{"compound": "BaK₃Se₂Br", "space_group": "P4/mmm, No. 123", "method": "rev-vdW-DF2", "θD from the mean sound velocity [K]": 186.3}
{"compound": "SnGe₃S₂Se₂", "space_group": "Pm, No. 6", "method": "rev-vdW-DF2", "hole effective mass mh* harmonically averaged over directions [mₑ]": 0.554}
{"compound": "La2ScAlO6", "space_group": "P4/mmm", "method": "AM05", "electron effective mass [mₑ]": 0.54}
{"compound": "FeCo3Zn4O8", "space_group": "Cm", "method": "PBE+U", "net magnetization [Bohr magnetons per atom]": 0.44}
{"compound": "AgSbCl₄", "space_group": "C2/m, No. 12", "system": "(100) biaxial strain, ε = +3%", "method": "vdW-DF-cx", "remark": "doubtful", "electron effective mass [mₑ]": 0.85}
{"compound": "nickel thiophosphate (NiPS₃)", "space_group": "C2/m, No. 12", "system": "(001) biaxial strain, ε = +0.5%", "expt.": "unstrained NiPS3 (monoclinic layered honeycomb, C2/m): ordered moment 1.05 μB (for Ni, quoted from earlier experiment); unstrained NiPS3 (monoclinic, C2/m): optical gap 1.6 eV", "method": "HSE", "theoretical direct gap Eg,dir [eV]": 2.981, "largest on-site spin moment [μ_B]": 1.502}
{"compound": "Ti₂AlCuO₆", "space_group": "R3, No. 146", "system": "biaxially strained by -2.25% in the (0001) plane, cell otherwise fixed", "method": "HSE", "theoretical band gap Eg [eV]": 2.20}
{"compound": "ZrAl₂PbO₆", "space_group": "I4̄2m, No. 121", "system": "at a pressure of 10 GPa", "method": "r²SCAN", "theoretical band gap Eg [eV]": 2.14}